Calculated properties

At the HSE06@PBE level, ordered Ge0.5Si2.5N4 (I-4) shows a calculated E_g^dir of 5.399 eV. According to GFN1-xTB (tight binding), GeSi4C5 (P3m1) has a calculated E_g^dir of 3.058 eV. According to HSE06@PBE, a 2D sheet of AlInCdS4 has a calculated E_g^dir of 1.916 eV. According to DFT-HSE06, beta-Si3N4 (+2.4% biaxial strain in the (0001) plane, other dimensions held) has a calculated E_g^dir of 5.917 eV. In experiments on unstrained Si3N4 (c (cubic), Fd-3m), the band gap is 4.8 eV. At the BLYP level, SrTiO3 (R3m) (on the lattice of BaTiO3) shows a calculated E_g^dir of 3.487 eV. Experiment gives unstrained SrTiO3 (cubic perovskite) a smallest direct gap of 3.75 eV (Γ-Γ). At the LDA (VWN) level, hexagonal GeSb4Te7 (+2.4% biaxial strain in the (0001) plane) (remark: doubtful: the gap is so narrow that the bands may be crossed or inverted) shows a calculated E_g^dir of 0.053 eV. At the PBE0@PBE level, BiTlSeTe (R3m) shows a calculated E_g^dir of 0.862 eV. According to DFT-PBEsol, ordered CdS0.1Se0.9 (Cm) (+4.5% shear strain between [010] and [100]) has a calculated E_g^dir of 0.407 eV. According to rSCAN, ordered Zr0.75Ti0.25O2 (I-42m) has a calculated E_g^dir of 4.011 eV. At the PBE0@PBE level, a sheet of InGa5Te6 (+2.4% biaxial strain in its plane) shows a calculated E_g^dir of 2.681 eV. At the PW91 level, rock-salt CaO (Fm-3m) (at 8 GPa) shows a calculated E_g^dir of 4.046 eV. In the lab, CaO (NaCl structure, Fm-3m) at ambient pressure shows a smallest direct gap of 6.88 eV (2 K, at X). According to DFT-r2SCAN, InAlN2 (Pna21) has a calculated E_g^dir of 2.070 eV. As measured, Al0.5In0.5N (alloy, wurtzite, P63mc) has an optical gap of 2.56 eV (film, sputtered on sapphire, degenerate n-type 10^20-10^21 cm-3, Burstein-Moss shifted). According to GW (G0W0@LDA), HfSSe (P3m1) (-0.5% biaxial strain in the (0001) plane) has a calculated E_g^dir of 2.170 eV. According to RPBE, Ge2ZrTiO8 (P-42m) (on the lattice of Hf2ZrTiO8) (remark: doubtful: the gap is so narrow that the bands may be crossed or inverted) has a calculated E_g^dir of 0.116 eV. According to DFT-PBE, spinel Sn3N4 has a calculated E_g^dir of 0.220 eV. When it is measured, the band gap is 1.6 eV (γ, spinel, direct, approximate). According to r2SCAN+rVV10, ordered MgSn0.5Ge0.5O3 (R3) (-1% uniaxial strain along [11-20]) has a calculated E_g^dir of 3.780 eV. At the DFT (LDA) level, GaP (R-3m) (+1.5% biaxial strain in the (0001) plane, other dimensions held) shows a calculated E_g^dir of 0.945 eV. In experiments on unstrained GaP (F-43m), the smallest direct gap is 2.76 eV (E0 transition). According to MS2, ScHF2 (P4/mmm) has a calculated E_g^dir of 3.809 eV. According to GW (G0W0@LDA), rutile HfO2 (P42/mnm) (+1% uniaxial strain along [110]) has a calculated E_g^dir of 5.841 eV. Experimentally, unstrained HfO2 (monoclinic, P21/c) has a smallest direct gap of 5.61 eV (powder, 300 K, diffuse reflectance). At the GLLB-SC level, InGaAlN3 (P3m1) (+1.5% biaxial strain in the (0001) plane, other dimensions held) shows a calculated E_g^dir of 1.665 eV. At the DFT (LDA) level, H2SeO4 (P2_12_12_1) (+0.5% uniaxial strain along [010]) shows a calculated E_g^dir of 3.584 eV. According to DFT (LDA), SnF2Br2 (Cmmm) has a calculated E_g^dir of 1.048 eV. At the r2SCAN+D4 level, S (P3_121) (+0.8% biaxial strain in the (11-20) plane) shows a calculated E_g^dir of 2.393 eV. According to GW (G0W0@PBE), SnZnSc2O6 (P-6m2) (at 8 GPa) has a calculated E_g^dir of 2.114 eV. At the DFT-PBEsol level, Hg2Cd4SeS5 (P3m1) shows a calculated E_g^dir of 0.179 eV. At the HSE06@PBE level, WSSe (P-3m1) shows a calculated E_g^dir of 2.252 eV. Measurements on WSSe (alloy, P63/mmc) find an optical gap of 1.77 eV (1 layer, micro-photoluminescence peak). According to GW (G0W0@PBE), Al4N3P (P-6m2) has a calculated E_g^dir of 0.775 eV. At the DFT-PBE level, ordered BaZr0.5Ti0.5O3 (P4/mmm) (+4.5% shear strain between [001] and [110]) shows a calculated E_g^dir of 2.193 eV. At the GW (G0W0@PBEsol) level, ordered Hf0.25Ti0.75O2 (P-4m2) shows a calculated E_g^dir of 3.897 eV. At the DFT-HSE06 level, GaAlIn4Se3S3 (Cm) (at 1.5 GPa) shows a calculated E_g^dir of 1.643 eV. According to GFN1-xTB (tight binding), zinc-blende SiC (at 2 GPa) has a calculated E_g^dir of 3.842 eV. Measurements on SiC (3C, F-43m) at ambient pressure find a smallest direct gap of 5.8 eV (X5v-X1c critical point transition, assigned with band calculation, reflectivity). At the LDA (VWN) level, BN (Fmm2) (-1.2% biaxial strain in the (010) plane) shows a calculated E_g^dir of 4.450 eV. When BN (hexagonal (layered), P63/mmc) is measured, the smallest direct gap is 6.42 eV (film, 300 K, photocurrent excitation spectroscopy).